SnSiTe2 (Pm) by HSE -> theoretical E_gap 0.32 eV
KCu4As2 (R-3m) by rev-vdW-DF2 -> volume per atom 17.9 Å³/atom
zirconium nitride (Zr4N) (Cmce), (010) facet by r²SCAN -> surface energy γ 1.71 J m-2
strontium copper germanide (Sr3Cu4Ge4) (Immm) by r²SCAN -> minimum over directions of the r2SCAN phonon-limited resistivity ρ at 300 K 24.16 μΩ-cm, resistivity anisotropy ρ_max/ρ_min (r2SCAN) 1.84, r2SCAN electron-phonon resistivity at 77 K in the Ziman approximation 5.96 μΩ-cm, phonon-limited (1/ρ)(dρ/dT) at T = 300 K from r2SCAN 0.351 % per K, electron transport lifetime τ_tr at 300 K (Drude model, r2SCAN) 10.0 fs, Drude plasma frequency calculated with r2SCAN 3.93 eV
Ag2HgSnTe4 (I-4) by Meep, on r²SCAN with the gap of HSE06 -> extinction ratio of the wire-grid polariser at a wavelength of 365 nm 16.5 dB, wire-grid polarizer transmittance at 365 nm 71 %
intermetallic TiNb4Mo3 (R-3m), (01-18) facet by GGA-PBEsol -> surface energy γ 2.60 J m-2
InSiTe3 (P-31m) by vdW-DF-cx -> magnetic moment per atom 0.00 μB/atom
silver magnesium gallium telluride (AgMg2GaTe4) (Pmn2_1), temperature: 300 by r²SCAN+rVV10 -> c-axis lattice thermal conductivity at 300 K from the Boltzmann transport equation with r2SCAN 2.17 W/mK
calcium palladium silicide (CaPd4Si3) (P4/mmm) by r²SCAN -> charge-current spin polarization P_j (majority spin positive) 0.00 %, minimum directional plasma frequency 3.79 eV, intraband plasma frequency maximised over crystal directions 5.42 eV, ρλ figure of merit 11.7 10⁻¹⁶ Ω m², best-axis ρλ product 9.6 10⁻¹⁶ Ω m², highest ρλ among the transport axes 20.4 10⁻¹⁶ Ω m²
SnCdCu2SeS3 (Cm) by HSE -> lattice thermal conductivity along the most conductive direction at 300 K from the Boltzmann transport equation with HSE06 5.87 W/mK
Ba3Si4P6 (P2_1/m) by r²SCAN+rVV10 -> volume per atom 24.0 Å³/atom [expt.: volume 23.99 Å³/atom (diffraction)]
HfZr4O (Cc) by r²SCAN -> volume per atom 19.7 Å³/atom
La2Ni4ZnSi3 (P-4m2) by isotropic Eliashberg theory in r²SCAN -> T_c (isotropic Migdal–Eliashberg) 0.6 K
Sc4GeS2 (Cmcm) by r²SCAN -> shear elastic modulus 52 GPa, Young's modulus 133 GPa
Mg2BaSi2O7 (C2/c) by r²SCAN -> r2SCAN high-frequency relative permittivity 2.74
3R-CrCuO2 by Boltzmann equation in r²SCAN+U (remark: without scattering by spins) -> ratio of κ_ph along the most conductive direction to that along the least conductive (300 K, Boltzmann equation, r²SCAN+U) 1.20, lowest directional κ_L at 300 K (r2SCAN+U, phonon BTE) 62.51 W/mK, average lattice thermal conductivity at 300 K (r2SCAN+U) 66.6 W/mK [expt.: thermal conductivity 5.5 W/(m K) (polycrystal, 300 K)]
europium cadmium iodide (EuCd2I6) (R-3m) by r²SCAN+rVV10 -> volume per atom 38.3 Å³/atom
Ti2V2O7 (P-1) by r²SCAN -> shear elastic modulus 88 GPa, Young's modulus 229 GPa
intermetallic Ti2WPd (Fm-3m), (221) facet by r²SCAN -> workfunction 4.03 eV
Pd4GeSb (Pnma) by r²SCAN -> volume per atom 16.3 Å³/atom
In4Te3Se (P2/c) by r²SCAN+rVV10 -> volume per atom 28.4 Å³/atom
RbSbBrF3 (P-1) by HSE -> theoretical min. direct gap 4.92 eV
aluminum niobium nitride (AlNb3N4) (Pm-3m) by GGA-PBEsol -> magnetic moment per atom 0.00 μB/atom
lutetium bismuth sulfide (LuBiS3) (R3c), temperature: 300 by Boltzmann equation in the hybrid HSE06 -> average lattice thermal conductivity at 300 K from the Boltzmann transport equation (HSE06) 1.95 W/mK, phonon thermal conductivity κ_ph in the direction where it is lowest, from the Boltzmann equation with HSE06 at 300 K 1.84 W/mK, max-to-min anisotropy ratio of the phonon thermal conductivity at 300 K from HSE06 BTE calculations 1.18, avg. phonon linewidth/frequency (300 K, BTE, HSE06) 4.49 %, coherence fraction κ_C/κ_L at 300 K (HSE06, BTE) 12.52 %
strontium hafnium nitride (SrHf3N4) (P6_3/mmc) by r²SCAN -> bulk modulus B_0 213 GPa
Bi3AsSe3 (P21/m) by an independent-particle absorption spectrum (r²SCAN, shifted to HSE06's gap) -> theoretical energy of the absorption threshold above the fundamental gap 0.03 eV, Δn(589 nm) 0.976, refractive index n (λ = 589 nm) 5.22
intermetallic ZrRhCu (Cmcm) by r²SCAN -> mass per unit volume 8.86 g/cm^3, energy relative to competing phases 9 meV per atom, cohesive energy 5.58 eV/atom, DOS at E_F 0.64 per eV per atom
calcium bismuth fluoride (Ca2BiF) (P2_1/c) by G0W0@r²SCAN (with r²SCAN's spin-orbit coupling added) -> theoretical direct bandgap E_g,dir (G0W0 with SOC) 1.56 eV, theoretical minimum direct gap minus fundamental gap from G0W0 with spin-orbit coupling 0.00 eV
intermetallic PaZnGa (P6_3/mmc) by r²SCAN -> mass per unit volume 10.32 g/cm^3, energy relative to competing phases -1 meV per atom, cohesive energy 3.81 eV/atom, DOS at E_F 0.72 per eV per atom
intermetallic Sr2Zn7 (Cmcm) by r²SCAN -> ΔH_f -0.16 eV/atom
CoBa2TeO6 (P-3m1) by r²SCAN -> magnetic polarization J 0.00 T
baddeleyite-type ScOF by PBE0 -> magnetic moment per atom 0.00 μB/atom